Formula & Symmetry & Case & Theory & Remark & Result & expt. \\
\hline
ordered In$_{0.5}$Al$_{0.5}$N & P$\bar{6}$m2 & at 8 GPa & PET-MAD-S 1.6 (machine-learned potential) & - & mean atomic volume 12.0 Å³/atom & - \\
NiCl$_{2}$ & - & 2D slab & PBE+U & - & maximum site-projected spin moment 1.699 μB & - \\
PbZnSSe & P3m1 & +1.5% uniaxial strain along [1-100], other dimensions held & vdW-DF2 & doubtful: the gap is so narrow that the bands may be inverted & hole eff. mass (directional harmonic avg.) 0.301 m_0 & - \\
PdPt$_{3}$Ge$_{4}$ & Pm & - & PET-OMAD-S (machine-learned potential) & - & mean atomic volume 16.1 Å³/atom & - \\
Na$_{4}$MgAu & I422 & +1.5% biaxial strain in the (110) plane & GGA-PBEsol & - & calculated VBM–CBM gap 0.00 eV & - \\
CoPd & R$\bar{3}$m & -1% uniaxial strain along [0001] & GGA-PBE & - & magnetization M 1.08 Bohr magnetons per atom & unstrained CoPd (alloy, Fm-3m): saturation moment per atom = 1.165 μB (magnetic induction) \\
MgZnSnSe4 & Ama2 & - & PET-OMAD-S+D3(BJ) (machine-learned potential) & - & bulk modulus B$_{0}$ 35 GPa & - \\
Cr3Si-type Nb$_{3}$Sb & - & +1.6% uniaxial strain along [001], other dimensions held & GGA-PBE & - & strain-induced change in total energy 4.302 meV/atom; uniaxial normal stress (compression negative) 4.763 GPa & - \\